indium gallium aluminum oxide (In<sub>2</sub>GaAlO<sub>6</sub>) [P-6m2], -0.75% isotropic strain within the (0001) plane by PBE (remark: doubtful) -> orientationally averaged effective hole mass (harmonic average) 2.019 m0
ScInN2 [Pmm2], +1.5% biaxial strain in the (001) plane by PBEsol (remark: doubtful) -> orientationally averaged effective hole mass (harmonic average) 0.580 m0
Cd2TiSnO6 [R3], -1% biaxial strain in the (0001) plane by PBEsol -> orientationally averaged effective hole mass (harmonic average) 1.172 m0, elastic strain energy 2.533 meV atom⁻¹, average in-plane stress (tensile positive) -3.099 GPa
In<sub>8</sub>GeSiO<sub>16</sub> [P-1], P = 4 GPa by PBE (remark: doubtful) -> orientationally averaged effective hole mass (harmonic average) 4.777 m0
Zn<sub>4</sub>S<sub>3</sub>Te [Cm], P = 8 GPa by PBE (remark: doubtful) -> orientationally averaged effective hole mass (harmonic average) 0.349 m0
zirconium platinum sulfide (ZrPtS<sub>4</sub>) [P2/m] by PBE -> orientationally averaged effective hole mass (harmonic average) 0.590 m0
SnSiC<sub>2</sub> [P3m1] by GLLB-SC -> orientationally averaged effective hole mass (harmonic average) 0.466 m0
hafnium titanium oxide (HfTiO<sub>4</sub>) [I-4m2] by LDA -> orientationally averaged effective hole mass (harmonic average) 2.362 m0
Pb<sub>3</sub>GeSSe<sub>2</sub>Te, sheet, uniaxial strain of -0.75% parallel to the shortest primitive vector by GLLB-SC (remark: doubtful) -> orientationally averaged effective hole mass (harmonic average) 0.338 m0
SnSi7C8 [Pm] by optB86b-vdW -> orientationally averaged effective hole mass (harmonic average) 0.662 m0
Sr<sub>3</sub>PSb [Pmm2] by PBEsol (remark: doubtful: the gap is so narrow that the bands may be inverted) -> orientationally averaged effective hole mass (harmonic average) 0.456 m0
MgZn2O3 [P3m1], -2% uniaxial strain along [1-100] by PBEsol -> orientationally averaged effective hole mass (harmonic average) 0.793 m0, elastic strain energy 1.849 meV atom⁻¹, uniaxial stress σ (positive in tension) -2.330 GPa
indium aluminum fluoride (InAl<sub>2</sub>F<sub>9</sub>) [P4/mmm] by PBEsol -> orientationally averaged effective hole mass (harmonic average) 2.808 m0
GaAl5PAs5 [Cm], on the lattice of InAl5PAs5 by r²SCAN+D4 -> orientationally averaged effective hole mass (harmonic average) 0.247 m0
monoclinic SnK<sub>2</sub>Br<sub>6</sub>, -0.5% isotropic strain within the (001) plane by PBEsol (remark: doubtful) -> orientationally averaged effective hole mass (harmonic average) 3.042 m0
Ga2AlPAs2 [Imm2], +1% biaxial strain in the (001) plane by PBE -> orientationally averaged effective hole mass (harmonic average) 0.162 m0, elastic strain energy 1.494 meV atom⁻¹, average in-plane stress (tensile positive) 1.109 GPa
defect chalcopyrite CdAl2Te4 [I-4] by r²SCAN+rVV10 -> orientationally averaged effective hole mass (harmonic average) 0.308 m0
potassium sodium niobium oxide (KNaNb<sub>2</sub>O<sub>6</sub>) [R3m], [0001], [1-100] shear strain component = +2.4% by PBEsol (remark: doubtful) -> orientationally averaged effective hole mass (harmonic average) 1.581 m0
silver vanadium niobium oxide (Ag<sub>2</sub>VNbO<sub>6</sub>) [Fm-3m] by LDA -> orientationally averaged effective hole mass (harmonic average) 1.570 m0
potassium iron selenide (KFeSe<sub>2</sub>) [C2/c], +1.5% isotropic strain within the (001) plane by PBEsol -> orientationally averaged effective hole mass (harmonic average) 0.983 m0, largest single-site spin moment (m<sub>max</sub>) 2.707 μ_B, elastic strain energy 1.157 meV atom⁻¹, average in-plane stress (tensile positive) 0.537 GPa [experiment: unstrained KFeSe2 (C2/c): ordered moment 3 μB (powder, for Fe, neutron diffraction)]
Cd<sub>4</sub>SeTe<sub>3</sub> [Pmm2] by WC -> orientationally averaged effective hole mass (harmonic average) 0.124 m0
barium calcium tungsten oxide (Ba<sub>2</sub>CaWO<sub>6</sub>) [I4/m] by PBEsol (remark: doubtful) -> orientationally averaged effective hole mass (harmonic average) 7.439 m0
cadmium tin oxide (CdSnO<sub>2</sub>) [P4mm] by r²SCAN+rVV10 -> orientationally averaged effective hole mass (harmonic average) 0.729 m0
Cd<sub>2</sub>ZnF<sub>2</sub>Br<sub>4</sub> [P4/mmm] by PBEsol (remark: doubtful) -> orientationally averaged effective hole mass (harmonic average) 1.151 m0
GeSb2Te4, sheet by rev-vdW-DF2 -> orientationally averaged effective hole mass (harmonic average) 0.285 m0, average two-dimensional elastic modulus E<sub>2D</sub> 81.58 N/m
anatase-type SnO<sub>2</sub> [I4<sub>1</sub>/amd] by PBE (remark: doubtful) -> orientationally averaged effective hole mass (harmonic average) 3.995 m0
GeSi<sub>2</sub>O<sub>6</sub> [C2] by PBE (remark: doubtful) -> orientationally averaged effective hole mass (harmonic average) 3.261 m0
barium aluminum zirconium oxide (BaAl<sub>2</sub>ZrO<sub>6</sub>) [R32] by PBE -> orientationally averaged effective hole mass (harmonic average) 1.073 m0
strontium bismuth tantalum oxide (Sr<sub>2</sub>BiTaO<sub>6</sub>) [Pmm2], same cell size and shape as Ca<sub>2</sub>BiTaO<sub>6</sub> by LDA (remark: doubtful) -> orientationally averaged effective hole mass (harmonic average) 1.139 m0
indium niobium carbide (InNbC<sub>2</sub>) [P6<sub>3</sub>mc] by PBEsol -> orientationally averaged effective hole mass (harmonic average) 0.706 m0
copper indium gallium oxide (Cu<sub>2</sub>InGaO<sub>4</sub>) [P-3m1] by rSCAN (remark: doubtful) -> orientationally averaged effective hole mass (harmonic average) 3.106 m0
PbSiCl<sub>6</sub> [P312], [11-20], [0001] shear strain component = +0.75% by PBE+D3(BJ) (remark: doubtful) -> orientationally averaged effective hole mass (harmonic average) 2.760 m0